Computed values

compound	symmetry	case	method	remark	result	experimental value
tetragonal Ca2CdSnH8	P4mm, tetragonal	-	optB88-vdW	-	density of states N(E) averaged over approximately E_F ± 0.4 eV 0.049 states/eV per atom	-
HfRh3	Pm-3m	-3.6% biaxial strain in the (001) plane	LDA	-	calculated band gap E_g 0.00 eV	unstrained HfRh3 (Cu3Au type, Pm-3m): band gap = 0 eV (a metal, no gap)
ZnSiO3	Cm	-	PBE	-	heat of formation -1.95 eV atom⁻¹	ZnSiO3 (phase not stated): formation enthalpy = -1263 kJ/mol, or -2.6171 eV/atom (298 K)
tetragonal Mn2HgSi	P4/mmm, tetragonal	-	PBE	-	density of states N(E) averaged over approximately E_F ± 0.2 eV 0.666 states/eV per atom; average Fermi velocity 3.321 10⁵ m/s; spin polarization around the Fermi energy -43.63 %; maximum spin magnetic moment on a single atom 2.342 μ_B	-
MnP-type NiSi	Pnma, orthorhombic	+0.8% equibiaxial strain in (001)	PBE	-	calculated band gap E_g 0.00 eV	unstrained NiSi (Pnma): band gap = 0 eV (a metal, no gap)
SnSSe	-	sheet	r2SCAN	doubtful	ionization energy 6.16 eV	-
cubic Mo6Fe4Ni2C	Fd-3m, cubic	-	PBE	-	cell length a 10.93 Å	-
rhombohedral KLiNb2O6	R3, rhombohedral	-	WC	-	cell volume per atom 12.3 Å3/atom	-
spinel CdY2Se4	-	-	PET-OMat-S (machine-learned potential)	-	speed of sound (longitudinal, polycrystalline) 3.914 km/s; transverse acoustic velocity v_T in polycrystalline form 1.904 km/s; Debye characteristic temperature from elastic data 206.4 K	-
orthorhombic Ca2RuO4	Cmce, orthorhombic	-	LDA	-	magnetization M 0.15 μ_B/atom	-
PbMgSe2	P-6m2	-	rev-vdW-DF2	-	heat of formation -0.64 eV atom⁻¹	-
Ba2CaSn3O9	P4/mmm	on the lattice of Ba2CaTi3O9	PBE	-	calculated smallest direct gap 2.892 eV	-
hexagonal SnS	P63/mmc, hexagonal	-	r2SCAN	doubtful: it includes the strain energy of another functional's geometry	heat of formation -0.30 eV atom⁻¹	SnS (Pnma): formation enthalpy = -105 kJ/mol
monoclinic TlGaSeTe	Pm, monoclinic	-	PBEsol	-	cell volume per atom 27.5 Å3/atom	-
Ga5P2As3	R3m	on the lattice of In5P2As3	PBE+D3	-	calculated band gap E_g 0.00 eV	unstrained GaAs0.6P0.4 (alloy, F-43m): band gap = 1.91 eV (300 K)
LiGa	Fd-3m	-	PBEsol	doubtful	density of states N(E) averaged over approximately E_F ± 0.2 eV 0.126 states/eV per atom	-